MgHgS2 (Pna21) by DFT (PBEsol) => volume 23.9 Å³/atom
Th3N4 (thorium(IV) nitride) (#166), neutral thorium monovacancy (6-fold site), cell size N_atoms = 28 by optB88-vdW (remark: doubtful) => net spin moment of the cell 0.307 μB, largest spin moment on one atom 0.023 μB
InAl3As2Sb2 (Cm), Hg substituting for In, 1 in 4 by DFT (r2SCAN) => substitution energy 1.30 eV
Ba2CaAlGaP4 (Cm) by DFT (r2SCAN) => mean electron effective mass 0.32 m_e
CuPS3 (#12) by DFT-LDA => computed band gap 0.75 eV; vs lab value: CuPS3 (P42/mnm): band gap = 2.2 eV (298 K, UV-vis diffuse reflectance)
ordered Na0.8Li0.2I (#166), neutral iodine monovacancy (site 1 of 3), 30-atom supercell, elemental reference states by hybrid DFT (HSE06) => formation energy 3.74 eV
LuBiO4 (#15) by PBEsol+D3(BJ) (remark: doubtful: it includes the strain energy of another functional's geometry) => formation energy -2.05 eV/atom
ordered GaP0.5As0.5, slab cut parallel to the (0001) plane, approximately 13 Å thick, with In on the outermost Ga sites by hybrid DFT (HSE06) => computed band gap 0.00 eV